| Crystal | Symmetry | Case | Functional | Remark | Theoretical bandgap energy [eV] | experiment |
|---|---|---|---|---|---|---|
| MnCoSb4 | P2/m, #10 | uniaxially strained by -2% along [100] | PBEsol | - | 0.00 | - |
| zinc-blende SiGe | - | biaxial ε∥ = -1%, (001) plane | GW (G₀W₀@LDA) | - | 0.87 | Si0.5Ge0.5 (alloy, amorphous): optical gap = 1.45 eV (film, hydrogenated a-Si,Ge:H, about 50 at.% Ge, glow discharge, Tauc plot) |
| MoVC2 | R-3m | - | LDA | - | 0.00 | - |
| HfGe2Si3N8 | C2, #5 | biaxial ε∥ = -1%, (001) plane | HSE06@PBE | - | 3.34 | - |
| spinel tin nitride | Fd-3m, #227 | - | HSE06@PBE | - | 1.55 | band gap = 1.6 eV (powder, soft X-ray absorption and emission spectroscopy) |
| Zn2SnGeN4 | Pc | +0.75% uniaxial strain along [001] | HSE06@PBE | - | 1.89 | - |
| ZB indium phosphide | - | biaxial ε∥ = +1%, (001) plane | HSE06 | - | 0.92 | unstrained InP (zincblende, F-43m): band gap = 1.42 eV (0 K) |
| InAlAs2 | Pmn2_1, #31 | lattice fixed to that of GaAlAs2 | PBE+D3(BJ) | - | 1.13 | - |
| anatase (titanium dioxide) | - | initial structure: C2/c | GW (G₀W₀@PBE) | - | 3.59 | band gap = 3.2 eV (anatase, bulk) |
| pyrochlore Cd2Ru2O7 | - | - | PBEsol | - | 0.00 | - |
| rhombohedral perovskite lanthanum aluminate | - | +3% equibiaxial strain in (11-20), other strain components zero | mBJ | - | 4.21 | unstrained LaAlO3 (R-3c): band gap = 5.6 eV (single crystal, optical measurement) |
| GeSe (germanium selenide) | - | atomically thin sheet, biaxial strain ε∥ = -2% | HSEsol | doubtful: the k-points may have missed a band edge, or a crossing of bands | 0.96 | - |
| Cd2TeSe | P-4m2, #115 | biaxial ε∥ = -1.2%, (110) plane | r²SCAN | - | 0.91 | - |
| BiVN2Br2 | Amm2, #38 | - | AM05 | - | 0.00 | - |
| HfTa4C5 (tetratantalum hafnium pentacarbide) | Immm, #71 | +1% axial strain along [001] at fixed cross-section | r²SCAN | - | 0.00 | - |
| Zn2STe | P-4m2 | - | PBEsol | - | 0.87 | ZnS0.5Te0.5 (alloy): band gap = 2.36 eV |
| Cs2TaNbO6 | P4/mmm, #123 | - | PBE0@PBE | - | 3.76 | - |
| ferroelectric lithium niobate | R3c, #161 | uniaxially strained by +0.8% along [0001] | HSE06@PBE | - | 5.44 | unstrained LiNbO3 (R3c): optical gap = 3.85 eV (single crystal, congruent composition, absorption edge at 322 nm) |
| 4H-Ge | P63/mmc | +4.5% biaxial strain in the (0001) plane | HSE06 | - | 0.00 | - |
| GaAl3N4 | Pm, #6 | Pm chemical order, 38% hetero-pairs | HSE06@PBE | - | 4.87 | Al0.75Ga0.25N (alloy, wurtzite, P63mc): band gap = 5.25 eV (film, 300 K, deep-UV photoluminescence) |
| HfNbTi2Si4 | Pmmm, #47 | biaxial ε∥ = +2%, (001) plane | PBE | - | 0.00 | - |
| Ta2O5 (tantalum pentoxide) | Pmmn, #59 | - | HSE06@PBE | - | 3.99 | Ta2O5 (phase not stated): band gap = 4.2 eV (300 K) |
| Mg6ZnS7 | R-3m | -2.25% biaxial strain in the (0001) plane | HSE06 | - | 2.85 | - |
| ilmenite zinc metastannate | - | - | SCAN | - | 1.78 | optical gap = 3.7 eV (at an unstated temperature, by optical absorption) |
| chalcopyrite silver gallium sulfide | I-42d, #122 | - | r²SCAN | - | 1.54 | band gap = 2.62 eV (298 K) |
| elpasolite Rb2KBiF6 | - | - | HSE03 | - | 5.90 | - |
| SrHf7 | Pmm2, #25 | biaxial ε∥ = +2.25%, (001) plane | BLYP | - | 0.00 | - |
| ZnCl2 (zinc chloride) | R-3m, #166 | under 1 GPa | GW (G₀W₀@PBEsol) | - | 6.22 | - |
| Ca3Cu2O4Cl2 | I4/mmm, #139 | uniaxially strained by -1.2% along [001] | r²SCAN | - | 0.00 | unstrained Ca3Cu2O4Cl2 (I4/mmm): band gap = 1.4 eV (single crystal, 77 K, scanning tunnelling spectroscopy) |
| BeHg2Cd2Te5 | R3m, #160 | lattice fixed to that of BeHg2Zn2Te5 | PBE | - | 0.16 | - |
| Al2NP | P3m1 | -1% biaxial strain in the (0001) plane | B3LYP | - | 0.85 | - |
| CdHgMg2Se4 | Pmm2, #25 | shear strain of +3% between the [010] and [100] directions | r²SCAN | - | 1.33 | - |